Computed values

Compound & Space group & Theory & Atomic volume [Å³/atom] & experimental value \\
\hline
cubic Ir$_{2}$BeGa & Fm$\bar{3}$m & MS2 & 12.2 & - \\
trigonal calcium selenogallate & P$\bar{3}$m1 & r²SCAN+rVV10 & 25.8 & CaGa2Se4 (Fddd): volume 25.00 Å³/atom (diffraction) \\
orthorhombic PbGaO(BO$_{3}$) & Pnma & r2SCAN & 12.3 & volume 12.14 Å³/atom (299 K, diffraction) \\
cubic ScRuH$_{3}$ & Pm$\bar{3}$m & r²SCAN+rVV10 & 8.6 & - \\
tetragonal TaNi$_{7}$P$_{2}$ & I4/mmm & r2SCAN & 11.9 & - \\
monoclinic LiGd$_{2}$S$_{3}$ & C2/c & r²SCAN+rVV10 & 20.9 & - \\
Zr2Ni2Si3 & Cmcm & r2SCAN & 14.7 & - \\
rhombohedral Rb$_{6}$SBr$_{4}$ & R$\bar{3}$c & r²SCAN+rVV10 & 39.2 & - \\
orthorhombic AgCdVO$_{4}$ & Pnma & r2SCAN & 13.4 & volume 13.29 Å³/atom (diffraction) \\
WC-type ruthenium monoboride & - & r2SCAN & 10.1 & - \\
HfOsGe & P-62m & r2SCAN & 16.3 & - \\
triclinic Ca$_{4}$MgAl$_{2}$Si$_{3}$O$_{14}$ & P1 & r2SCAN & 12.6 & - \\
orthorhombic TaWB & Ima2 & r2SCAN & 12.9 & - \\
tetragonal Rb$_{2}$HgO$_{2}$ & I4/mmm & r2SCAN & 24.4 & volume 24.39 Å³/atom (diffraction) \\
cubic Sr$_{3}$Ta$_{4}$O$_{12}$ & Im$\bar{3}$ & r²SCAN+rVV10 & 13.3 & - \\
rhombohedral cadmium indium telluride & R$\bar{3}$m & r²SCAN+rVV10 & 29.9 & CdIn2Te4 (I-4): volume 34.10 Å³/atom (diffraction) \\